Computed values

La2ScAlO6 (space group P4/mmm) by r2SCAN -> volume 12 Å³/atom
CoAu2AgSn4 (space group #10), +1% strain applied along the [010] axis by PBEsol -> volume 21 Å³/atom
PdNi3 (space group Fm-3m) by MEAM (force field) -> volume 12 Å³/atom
YSc2GaN4 (space group #123) by PBE -> volume 12 Å³/atom
HfTiGe2 (space group #59) by PBE -> volume 18 Å³/atom
Ta2WCo9 (space group #160), +0.75% strain applied along the [11-20] axis by EAM (force field) -> volume 12 Å³/atom
fergusonite LuTaO4 (space group #15) by SevenNet-0 (machine-learned potential) -> volume 12 Å³/atom; vs measured: LuTaO4 (P2/c): volume = 11.92 Å³/atom (diffraction)
gamma-Si3N4 (space group #227) by SevenNet-l3i5 (machine-learned potential) -> volume 8 Å³/atom; vs measured: Si3N4 (P63/m): volume = 10.39 Å³/atom (200 K, diffraction)